Q: What does r2SCAN0 give for CsAg7Bi8F32 [Imm2]?
A: The E_f is -2.2 eV per atom.

Experimentally, CdSe (P63mc) has a volume of 28.05 Å³/atom (diffraction).
Task: estimate the DFT-HSE06 result for CdSe [Fm-3m].
Answer: atomic volume 23 Å3/atom

Task: estimate the r2SCAN+rVV10 result for LiGaSe2 [I-42d].
Answer: E_f -1.0 eV per atom

Q: What does G0W0@r2SCAN (with r2SCAN's spin-orbit coupling added) give for thoreaulite (SnTa2O6)?
A: The calculated direct bandgap E_g,dir (G0W0 with SOC) is 3.74 eV and the calculated G0W0+SOC direct–fundamental gap difference is 0.03 eV.

Task: estimate the DFT-r2SCAN result for Sc6Cu16Al7 [Fm-3m] (remark: the magnetic order is undecided).
Answer: largest local moment 0.06 μB, saturation magnetization 0.03 T and magnitude of the spin polarization at the Fermi level 4 %

Q: What does DFT-r2SCAN give for the (110) surface of K2Mo2O7 [C2/m]?
A: The ionization potential (IP) is 7.2 eV.

Task: estimate the DFT-r2SCAN result for Nb3V9Au6C8 [P3].
Answer: atomic volume 12 Å3/atom

Task: estimate the r2SCAN+rVV10 result for Sr2MgSb2 [P42/mcm].
Answer: atomic volume 33 Å3/atom

Q: What does DFT-r2SCAN give for the (111) surface of HfN2 [Pa-3] (remark: perhaps lowered by a distortion)?
A: The surface energy σ is 1.4 J m-2.

As measured, Bi2O3 (P21/c) has a cohesive energy of 1735.6 kJ/mol (298 K, standard enthalpy of atomisation). As measured, Bi2O3 (α (bismite), P21/c) has a density of 9.371 g/cm³ (298 K, X-ray density).
Q: What does DFT-r2SCAN give for Bi2O3 [I213]?
A: The theoretical density is 8.55 g/cm3, the formation energy with respect to competing phases is 94 meV/atom and the cohesive energy E_c is 3.81 eV per atom.

Q: What does r2SCAN+U give for Ni2Si4O11 [P1]?
A: The E_f is -2.4 eV per atom.

Task: estimate the DFT-r2SCAN result for Mg2PdAg [Fm-3m].
Answer: theoretical density 6.50 g/cm3, formation energy with respect to competing phases 7 meV/atom, cohesive energy E_c 3.06 eV per atom and electronic density of states at the Fermi level N(E_F) 0.32 per eV per atom

Q: What does DFT-r2SCAN give for Zr2RuSb2 [R3m]?
A: The atomic volume is 23 Å3/atom.

Q: What does DFT-r2SCAN give for ScZrCo2Si2 [Pmc21]?
A: The E_f is -0.8 eV per atom.

Task: estimate the r2SCAN+U result for Ca2Fe2O5 [R-3m].
Answer: elastic shear modulus 57 GPa and Young's modulus 151 GPa

Task: estimate the r2SCAN+rVV10 result for the (13-3) surface of GaAl2Sb3 [Cc].
Answer: surface energy σ 0.7 J m-2

Task: estimate the DFT-HSE06 result for orthorhombic NbO(PO4) [Pnma].
Answer: calculated band gap 3.8 eV

Task: estimate the r2SCAN+rVV10 result for a neutral vacancy on the chlorine sublattice in Ba2Zr6BCl17 [I4/m].
Answer: change in net magnetic moment per vacancy 0.97 μB

Q: What does DFT-r2SCAN give for La2AlO3N [I4mm]?
A: The theoretical density is 6.71 g/cm3, the formation energy with respect to competing phases is 48 meV/atom and the cohesive energy E_c is 6.59 eV per atom.

Task: estimate the DFT-r2SCAN result for Hf8Cd2Al2N5 [P-3m1].
Answer: atomic volume 15 Å3/atom

Q: What does DFT-r2SCAN give for Sc3AlO6 [R-3]?
A: The theoretical density is 3.90 g/cm3, the formation energy with respect to competing phases is -1 meV/atom and the cohesive energy E_c is 6.99 eV per atom.

Task: estimate the DFT-r2SCAN result for Ta3SiC2 [P63/mmc].
Answer: atomic volume 13 Å3/atom

Q: What does the study of adsorption in HSE06 (starting from r2SCAN's structures) give for the (010) surface of FeTaO4 [P2/c] (slab: large)?
A: The E_ads of NH3 (HSE06) is -1.01 eV.

Task: estimate the DFT-r2SCAN result for ScZrC [Pmmn].
Answer: E_f -0.7 eV per atom

Task: estimate the RPBE result for the (001) surface of Ge11Sb [P-4m2] (remark: relaxed again to a volume 10% larger than its try's).
Answer: H adsorption energy (RPBE) -0.15 eV, OH adsorption energy (RPBE) -0.23 eV and energy of adsorption of H minus that of OH using the Hammer–Hansen–Nørskov revised PBE (RPBE) functional 0.08 eV

Q: What does r2SCAN+rVV10 give for the (10-10) surface of LiMg2AsI2 [P-3m1]?
A: The surface energy σ is 0.3 J m-2.

Task: estimate the DFT-HSE06 result for Na3Li8CuAl12O24 [R-3m].
Answer: net magnetic moment μ 0.0 μ_B/atom

Q: What does DFT-r2SCAN give for TlNbO3 [Amm2]?
A: The atomic volume is 14 Å3/atom.

Q: What does r2SCAN+rVV10 give for Na3Ba4SiO [I4/mcm]?
A: The net magnetic moment μ is 0.1 μ_B/atom.

Q: What does r2SCAN, with faces that a learned potential relaxed and DFT didn't give for Sc5SbSe5 [C2/m]?
A: The nanoparticle formation energy ΔE_f at a size of 5 nm, using slab models relaxed only with a machine-learned interatomic potential is -1.625 eV per atom.

Experimentally, CuTe (Pmmn) has a formation enthalpy of -23.19 kJ/mol (powder, 298 K, high-speed emf).
Task: estimate the r2SCAN+rVV10 result for CuTe [R3m].
Answer: E_f 0.0 eV per atom

Task: estimate the DFT-r2SCAN result for the (100) surface of Zr3In [Pm-3n].
Answer: surface energy σ 1.7 J m-2